Within MACE-MPA-0 (machine-learned potential), ZnAgLaAs2 (P3m1, trigonal) (+5.4% [1-100]/[0001] shear strain) is found to have a lowest ω_opt(Γ) (< 0 if imaginary) of 58.96 cm-1.
Within LDA, SnPbSr6O2 (P4/mmm, tetragonal) (-2% [100] uniaxial strain) is found to have a theoretical energy gap of 0.00 eV.
In experiments on FeSi (P213), the density is 6.1 g/cm³ (300 K). In experiments on FeSi (Pm-3m), a = 2.77 Å (film, X-ray diffraction). Within PBEsol, FeSi (Pm-3m) is found to have a mass per unit volume of 6.836 g/cm³, an average nearest-neighbor distance of 2.366 angstrom, an a-axis lattice constant of 2.732 angstrom and a minimum distance from Fe to any other atom of 2.366 angstrom.
Within LDA, ScAs (Fm-3m, cubic) (at the lattice parameters of ScSb) is found to have a B0 of 37 GPa.
Within PBE, NaH6TeO6F (R3, rhombohedral) (-2.4% [0001] uniaxial strain) is found to have an electron effective mass of 0.74 m_e.
Mo2Ta2CN3 (P3m1) was studied in r²SCAN, where its N(E) within ~0.2 eV of EF equals 0.291 states/eV per atom.
NiIrSr2O6 (I4/m, tetragonal) was studied in PBE, where its average volume per atom equals 12.4 Å³ per atom.
Within r²SCAN, Sn2NiPtZr2 (R3m, rhombohedral) (+3% [1-100] uniaxial strain) is found to have a hole effective mass (harmonic mean over directions) of 0.524 m_e.
Within SevenNet-l3i5 (machine-learned potential), NbZrSnBaO6 (F-43m, cubic) (remark: without LO-TO splitting) is found to have an ω_max(Γ) of 745 cm-1.
As measured, MgO (Fm-3m) has a band gap of 7.8 eV. MgO was studied in B3LYP, where its theoretical minimum direct band gap equals 7.036 eV.
Within r²SCAN, ordered Ta0.5Nb0.5O2 (Pmmm, orthorhombic) is found to have an a-axis lattice constant of 2.882 angstrom, a unit cell dimension b of 7.002 angstrom, a c lattice constant of 7.008 angstrom, a mass per unit volume of 7.934 g/cm³, an average nearest-neighbor distance of 2.005 angstrom and a smallest first-neighbour distance of oxygen of 1.979 angstrom.
Within PBE, In2Cu9Au (Cmmm, orthorhombic) (at 6 GPa) is found to have a N(E) within ~0.4 eV of EF of 0.302 states/eV per atom.